DFT results

Within r2SCAN+rVV10, rhombohedral B₃PS₂ in R3m is found to have a net magnetization of 0.00 μB per atom.

Within r2SCANh, rhombohedral CsIO₃ (cesium iodate) in R3m is found to have a calculated direct gap Eg^dir of 4.29 eV, a calculated E_gap with SO coupling of 4.09 eV, a mass density of 4.99 g/cm3 and an energy above the convex hull of competing phases of -83 meV/atom. Experimentally, CsIO3 (R3m) has a band gap of 4.2 eV (powder). Experimentally, CsIO3 (phase not stated) has a density of 4.85 g/cm³ (298 K).

Within r2SCAN+rVV10, triclinic silver gallium phosphide (Ag₃Ga₂P₃) in P1 is found to have a volume per atom of 19.0 Å3/atom.

Nb4Si in P21/m was studied in r2SCAN, where its net magnetization equals 0.00 μB per atom.

monoclinic AlPO₄ (aluminum orthophosphate) in P2₁/c was studied in r2SCAN, where its mass density equals 2.78 g/cm3, its energy above the convex hull of competing phases equals 178 meV/atom and its E_coh equals 5.74 eV per atom. In the lab, AlPO4 (berlinite, P3121) shows a density of 2.64 g/cm³ (natural crystal).

monoclinic Ge₃Se₇ in C2 was studied in r2SCAN+rVV10, where its volume per atom equals 27.9 Å3/atom.

Within r2SCAN+rVV10, monoclinic niobium selenide (Nb₂Se₅) in C2/m is found to have a mass density of 6.09 g/cm3, an energy above the convex hull of competing phases of 65 meV/atom, an E_coh of 4.69 eV per atom and a DOS at EF of 0.20 per eV per atom.

Within r2SCAN+rVV10, rhombohedral Ba₅S₄Te in R3̄m is found to have a volume per atom of 34.6 Å3/atom.

GaRuO4 in Cmmm was studied in r2SCAN, where its volume per atom equals 10.4 Å3/atom.

Within r2SCAN, the (10-17) surface of TiVN2 in R-3m is found to have a surface energy of 2.20 J/m2.

orthorhombic copper vanadium nitride (CuVN₂) in Pna2₁ was studied in r2SCAN, where its volume per atom equals 10.9 Å3/atom.

Within r2SCAN, Ta3B in Pmc21 is found to have an E_f of -0.43 eV per atom.

triclinic barium manganese chromium oxide (BaMnCrO₆) in P1 was studied in r2SCAN+U, where its mass density equals 4.38 g/cm3 and its energy above the convex hull of competing phases equals 74 meV/atom.

monoclinic As₂Se₃Y₄ in C2 was studied in r2SCAN+rVV10, where its net magnetization equals 0.00 μB per atom.

Hf3ZrCrFeAl6 in R3m was studied in PBEsol+DMFT at 600 K with a fixed double counting, paramagnetic, where its DMFT-calculated electronic gap of the paramagnet equals 0.0 eV, its DMFT local moment μ_loc (instantaneous) equals 3.31 μB and its local magnetic moment at long times in dynamical mean-field theory equals 2.87 μB.

triclinic sodium tungsten oxide (Na₄WO₅) in P1̄ was studied in r2SCAN, where its E_f equals -2.18 eV per atom.

rhombohedral GeS₁₀Sn₄ in R3̄m was studied in r2SCAN+rVV10, where its net magnetization equals 0.00 μB per atom.

Within r2SCAN, AuAlWO6 in Pc is found to have an E_f of -1.87 eV per atom.

Within r2SCAN+DMFT at 600 K with a fixed double counting, paramagnetic, cubic Mg-Nb-Fe-Co compound Mg₃NbFeCo in F4̄3m (double counting: fixed, bands: r2scan, kelvin: 600) is found to have a DMFT-calculated electronic gap of the paramagnet of 0.0 eV, a largest long-lived local moment of the paramagnet along a single axis from dynamical mean-field theory of 0.68 μB and a largest DMFT instantaneous local moment m_inst along the spin quantisation axis of 1.89 μB.

Within r2SCAN+U, cubic CuFeO₂ (cuprous ferrite) in I2₁3 is found to have an energy gain of the lowest magnetic state found (collinear or noncollinear) over the trial's own order of 20.1 meV per magnetic atom, an energy gain of noncollinear order at fixed geometry of 20.9 meV per magnetic atom, a relative spin angle θ for the closest neighbors that are not collinear of 120 °, a stabilisation energy of non-collinear magnetic order with respect to the lowest-energy collinear order of 17.6 meV per magnetic atom, an energy lowering from the most stable planar or collinear to a non-coplanar spin structure of 0.0 meV per magnetic atom and a stabilization energy of the lowest collinear or noncollinear state relative to the ferromagnet of 189 meV per magnetic atom.

Within r2SCAN, orthorhombic Na-Tc-Pb compound Na₂TcPb in Pbcm is found to have a mass density of 5.65 g/cm3, an energy above the convex hull of competing phases of 98 meV/atom, an E_coh of 2.89 eV per atom and a DOS at EF of 0.55 per eV per atom.

Within r2SCAN+U, hexagonal copper iron rhodium oxide (CuFeRh₂O₅) in P6̄m2 is found to have a shear modulus μ of 59 GPa and a Young modulus of 160 GPa.

Within r2SCAN, orthorhombic MoN (molybdenum mononitride) in Pnma (NM calculation) is found to have a volume per atom of 10.1 Å3/atom. As measured, MoN (P63mc) has a volume of 10.01 Å³/atom (diffraction).

Within G0W0 from r2SCAN (with r2SCAN's spin-orbit coupling added), monoclinic Cd₄Hg₃I₂Te₆ in Cm is found to have a calculated lowest direct energy gap at the G0W0 level including spin–orbit interaction of 1.43 eV and a calculated G0W0+SOC direct–fundamental gap difference of 0.00 eV.